Computed values

Compound	Space group	Case	Theory	Remark	Result	observed
Sn2Si3C2Ge3	No. 1	neutral V_Si defect (site 2 of 3), 30-atom cell	DFT (PBE)	-	largest host-atom relaxation distance 0.549 Å	-
ordered Hf0.75Zr0.25S2	No. 10	-	PBE+D3(BJ)	-	average distance between Hf and its 6 nearest neighbours 2.542 Å	-
(001) MoPt2 surface	No. 71	8.3 Å film	DFT (PBEsol)	-	average nearest-neighbor distance 2.687 Å; separation of the film's two opposite outermost atomic planes 6.703 Å; shortest interatomic distance 2.666 Å	-
Cd6Se5Te	P3m1	Ga substituting for Cd (site 3 of 6), 1 in 18	r2SCAN meta-GGA	doubtful: the moment doesn't fit the electron count, so bands are partly filled on this k-mesh	total spin magnetic moment of the cell 0.556 μB; highest spin moment of any atom 0.109 μB	-
CoNi2Si6	No. 139	-	SevenNet-l3i5 (machine-learned potential)	-	ΔE_f -0.4 eV per atom	-
ScZnAlO4	No. 160	-	r2SCAN meta-GGA	-	G_Hill 75.00 GPa; Young's modulus (Voigt–Reuss–Hill average) 199.1 GPa; elastic stiffness constant C11 296.7 GPa; elastic stiffness constant C12 141.1 GPa; elastic stiffness constant C13 134.2 GPa	-
(100) ordered TiSi0.5Ge0.5 surface	No. 12	8.7 Å film	DFT (PBEsol)	-	E_surf 1.3 J/m²	-
3C-silver	-	-	PET-MAD-S 1.6 (machine-learned potential)	-	G_Hill 30.06 GPa; Young's modulus (Voigt–Reuss–Hill average) 80.57 GPa; elastic stiffness constant C11 107.1 GPa; elastic stiffness constant C12 72.36 GPa; elastic stiffness constant C44 43.40 GPa; Voigt-Reuss-Hill Poisson ratio ν_VRH 0.340	shear modulus = 27 GPa, Young's modulus = 75.8 GPa (fcc), C11 = 124 GPa (single crystal, 300 K), C12 = 89.7 GPa (fcc, single crystal, 298 K), C44 = 45.4 GPa (fcc, single crystal, 298 K, adiabatic), Poisson's ratio = 0.367 (fcc)
(110) Nb2CN surface	No. 123	8.8 Å film	DFT (PBE)	-	near-Fermi-level density of states (DOS, window half-width ≈ 0.2 eV) 0.491 states/eV per atom	-
lanthanum oxyiodide (LaOI)	No. 129	two-dimensional crystal, 2 layers	PBE+D3(BJ)	-	electron affinity χ 3.1 eV	-
InAlGaAs3	C2221	-	r2SCAN meta-GGA	-	average electron effective mass 0.07 mₑ	-
TaNbAsP	Imm2	(010) surface, 5.1 Å film	DFT (PBEsol)	doubtful: the cell's symmetry or starting geometry may have kept it from a lower structure	near-Fermi-level density of states (DOS, window half-width ≈ 0.2 eV) 0.906 states/eV per atom	-
ordered Cd0.8Hg0.2S	No. 119	-	PET-OMAD-S (machine-learned potential)	-	bulk modulus K 60 GPa	-
TaWSe3Te	No. 156	neutral Te_Ta defect, 24-atom cell	optB88-vdW	doubtful	near-Fermi-level density of states (DOS, window half-width ≈ 0.4 eV) 0.278 states/eV per atom	-
InGa3TeSeS2	P3m1	-	PBE+D3(BJ)	doubtful: the cell and its end members may not have kept one structure	ΔH_mix relative to In4TeSeS2 (P3m1) and Ga4TeSeS2 (P3m1) 3.148 meV atom⁻¹	-
(100) IrPtGe2 surface	No. 31	7.4 Å film	rev-vdW-DF2	-	near-Fermi-level density of states (DOS, window half-width ≈ 0.4 eV) 0.513 states/eV per atom	-
(100) TiCd surface	No. 129	8.6 Å film	PET-OMat-S (machine-learned potential)	-	E_surf 1.1 J/m²	-
Sn2HfGe3Si2O16	No. 25	-	MACE-MPA-0 (machine-learned potential)	-	ΔE_f -2.2 eV per atom	-
Sb2SeTe2	No. 11	-	DFT (PBE)	-	calculated bandgap energy 0.3 eV	Sb2SeTe2 (alloy, R-3m): band gap = 0.24 eV (300 K, infrared transmission)
MoSeTe	-	two-dimensional crystal	r2SCAN+rVV10	-	average in-plane Young's modulus Y_2D 99.08 N/m	-
orthorhombic tridymite (silica)	No. 20	-	HSE06@PBE	-	calculated bandgap energy 7.4 eV	SiO2 (quartz, P3121): band gap = 9.0 eV (approximate)
Ni2PdSb4	C2/m	-	DFT (PBE)	doubtful: it includes the strain energy of another functional's geometry	ΔE_f -0.2 eV per atom	-
ordered Si0.875Ge0.125	No. 8	neutral Ge_Si defect (site 7 of 7), 32-atom cell	r2SCAN meta-GGA	-	mean radial shift ⟨Δr⟩ of the defect's first neighbours (negative if inward) 0.032 Å; largest host-atom relaxation distance 0.039 Å	-
(001) Ti2Ag surface	No. 139	5.9 Å film	DFT-LDA	-	average nearest-neighbor distance 2.802 Å; separation of the film's two opposite outermost atomic planes 3.890 Å; shortest interatomic distance 2.802 Å	-
(110) half-Heusler yttrium platinum antimonide surface	-	4.6 Å film	DFT (PBE)	-	E_surf 1.1 J/m²	-
L12 Pt3Zn	Pm-3m	(111) surface, 8.9 Å film	DFT (PBE)	-	near-Fermi-level density of states (DOS, window half-width ≈ 0.2 eV) 0.951 states/eV per atom	-
ZnSiSb2	No. 160	Ge_Si defect, 1 in 13	AM05	doubtful: it includes the strain energy of another functional's geometry	substitutional energy -0.3 eV	-
(100) In3NAs2 surface	No. 44	4.0 Å film	DFT (PBEsol)	-	calculated minimum direct band gap 1.740 eV	-
Sn3S5Se	No. 156	neutral V_Sn defect (site 1 of 3), 36-atom cell, from the pure elements	SevenNet-l3i5+D3(BJ) (machine-learned potential)	-	defect formation energy 3.4 eV	-
Ge4Si	C2/m	-	DFT (PBE)	-	ΔE_f 0.0 eV per atom	-
ScTaNb2Re2	No. 44	-	DFT (PBE)	-	ΔE_f -0.1 eV per atom	-
(010) Ga3As2Sb surface	No. 44	12.3 Å film	PBEsol+D3(BJ)	-	calculated minimum direct band gap 0.740 eV	-